Computed values

CsScS2 in R-3m
functional: DFT-LDA
incompressibility: 59 GPa

triclinic gold oxychloride in P-1
functional: HSE06+D3(BJ)
formation energy from the elements: 0.1 eV atom⁻¹

orthorhombic ordered Ga0.75Al0.25P0.75As0.25 in Pmm2
functional: DFT-LDA
formation energy from the elements: -0.4 eV atom⁻¹

trigonal barium metatantalate in P-31m, -0.8% biaxial strain in the (0001) plane
functional: PET-OMat-S (machine-learned potential)
strain energy per atom: 1.723 meV per atom
direction-averaged in-plane stress σ_ip (positive for tension): -2.146 GPa

orthorhombic ordered Mg0.25Hg0.75S0.75Te0.25 in Pmn2_1, on the lattice of CdHg3S3Te
functional: r²SCAN
calculated direct gap E_g,dir: 0.605 eV

LaAl2C2 in P-3m1
functional: GGA-PBEsol
volume: 14 A^3/atom

trigonal ordered Ga0.5Al0.5As0.5Sb0.5 in P3m1, at 4 GPa
functional: TPSSh
calculated direct gap E_g,dir: 1.093 eV

NiSi2 in Fm-3m, +3.6% biaxial strain in the (111) plane
functional: HSE
remark: without LO-TO splitting
highest Γ-point phonon frequency: 334 cm^-1

rhombohedral SrCaNBr in R-3m
functional: GGA-PBEsol
minimum optical phonon frequency ω_min at the Γ point (imaginary modes negative): 51.44 cm^-1
mean electronic dielectric constant ε_∞: 5.146
static refractive index n(0) averaged over directions: 2.269
signed birefringence (n_ε − n_ω): -0.045

rhombohedral beryllium cadmium zinc sulfide BeCdZn2S4 in R3m, -3% biaxial strain in the (0001) plane
functional: r²SCAN
static ε_r: 8

Zr3SSeTe4 in P3m1, +2% biaxial strain in the (0001) plane
functional: HSE03+SOC
DOS near E_F (about ±0.2 eV): 0.111 states/eV per atom

α-tin monosulfide, +2% biaxial strain in the (100) plane
functional: DD-RSH-CAM
remark: doubtful: the result may owe much to the strain of another method's geometry
calculated direct gap E_g,dir: 1.692 eV
measured: unstrained SnS (alpha-SnS, orthorhombic Pnma): smallest direct gap 1.3 eV (single crystal, 300 K, spectroscopic ellipsometry)